First-principles data

Formula, Space group, System, Method, Remark, Average volume per atom [Å³/atom], experiment
Be5Fe2Al4, C2/m, -3.6% biaxial strain in the (001) plane, DFT (PBE), -, 10.7, -
InGa2Al2As5, No. 8, -, DFT (PBE), -, 24.7, -
Pb3ZrNb2O9, No. 123, -, PET-OMat-S (machine-learned potential), -, 14.2, -
GeSi2N4, No. 160, at a pressure of 7.5 GPa, GFN1-xTB (tight binding), -, 9.1, -
HfSiC2, No. 186, -, MACE-MPA-0 (machine-learned potential), doubtful: it relaxed to a cell whose proportions differ from the given one's by over 8%, 13.0, -
Ga5AlN6, No. 156, -, GFN1-xTB (tight binding), -, 12.9, -
Lu2TaNbO8, No. 3, -2.4% isotropic strain within the (010) plane, DFT (PBE), -, 12.1, -
TaWSi2C4, No. 156, -1.6% isotropic strain within the (0001) plane, DFT (PBE), -, 11.8, -
HgSnNAs, No. 160, -, DFT (PBEsol), -, 21.3, -
K3Sb2Cl9, No. 150, +1.5% isotropic strain within the (0001) plane, DFT (PBEsol), -, 32.6, -
ilmenite-type manganese metastannate, -, +1.5% isotropic strain within the (0001) plane, rigid-ion Morse (force field), -, 12.4, unstrained MnSnO3 (R-3): volume 12.02 Å³/atom (diffraction)
Ti6GaPb, No. 187, +1% [11-20] uniaxial strain, DFT (r2SCAN), -, 17.4, -
Al4N3P, No. 6, -, PET-MAD-S 1.6 (machine-learned potential), -, 12.5, -
VMoGeSi3, No. 38, at a pressure of 1.5 GPa, DFT (PBEsol), -, 13.2, -
TiWRuNi, P4mm, -, PET-OMat-S (machine-learned potential), -, 14.3, -
ordered Ge0.1Si0.9, No. 8, +1% [010] uniaxial strain, GFN1-xTB (tight binding), -, 22.3, -
HfTiSi3Ge, No. 8, -, DFT (PBEsol), -, 15.3, -
VNbO4, Pbcn, -, DFT (PBEsol), -, 10.6, -
BiPTe, No. 156, -, vdW-DF-cx, -, 28.1, -
gallium(III) arsenide (GaAs), No. 194, -, revTPSS, -, 18.8, GaAs (F-43m): volume 22.59 Å³/atom (diffraction)
Co2PtNiSi4, No. 6, +2% isotropic strain within the (010) plane, GFN1-xTB (tight binding), doubtful: it relaxed to a cell whose proportions differ from the given one's by over 8%, 13.6, -
Sc2InGaAl2N6, P1, -, PET-OMat-S (machine-learned potential), -, 10.5, -
Mn3Al, No. 225, -, PET-OMat-S (machine-learned potential), not the ground state, 11.9, -
ordered Si0.75Ge0.25O2, No. 47, -, PET-MAD-S 1.6 (machine-learned potential), -, 8.2, -
D022 VAl3, I4/mmm, +2.4% biaxial strain in the (001) plane, DFT (r2SCAN), -, 15.0, -
Ag2TaNbO6, No. 146, -2% isotropic strain within the (0001) plane, DFT (PBEsol), -, 11.8, -
ZrSi2O6, No. 5, -, RPBE, -, 16.4, -
BaSrZr2O6, No. 225, -, MACE-MPA-0 (machine-learned potential), -, 15.1, -
NbFeCo3Cu3, No. 115, -, DFT (PBEsol), -, 11.6, -
Al3B5P8, No. 156, -, PBE+D3(BJ), -, 15.4, -
CSi11, No. 156, -, SevenNet-l3i5 (machine-learned potential), -, 18.8, -
hexagonal cadmium telluride, -, at a pressure of 0.5 GPa, DFT (PBE), -, 35.7, CdTe (F-43m) at ambient pressure: volume 34.01 Å³/atom (diffraction)